As measured, In0.5Ga0.5N (alloy, wurtzite, P63mc) has a band gap of 1.75 eV (film, 295 K, optical absorption). HSE06@PBE gives tetragonal ordered In0.5Ga0.5N (space group P-4m2, no. 115) (uniaxially strained by -2.4% along [001]) a computed band gap of 1.42 eV. HSE06@PBE predicts that GaAlN2 (space group P4/mmm) (-2% uniaxial strain along [001]) has a computed band gap of 2.45 eV. HSE06@PBE predicts that GaAl2P2Sb (space group I-4m2) (on the lattice of GaAl2P2As) has a computed band gap of 1.41 eV. PBEsol+D3(BJ) predicts that cubic SrMg3O4 (space group Pm-3m, no. 221) has a computed band gap of 2.02 eV. DFT (PBE) gives CaAlSiH (space group P3m1) a computed band gap of 0.37 eV. AM05 predicts that rhombohedral NaTiSe2 (space group R-3m, no. 166) has a computed band gap of 0.00 eV. DFT (PBE) gives rhombohedral TlYS2 (space group R-3m, no. 166) (in the KYS2 lattice) a computed band gap of 1.41 eV. As measured, AlSb (F-43m) has a band gap of 1.62 eV (zincblende). DFT (PBE) gives B3 AlSb a computed band gap of 1.25 eV.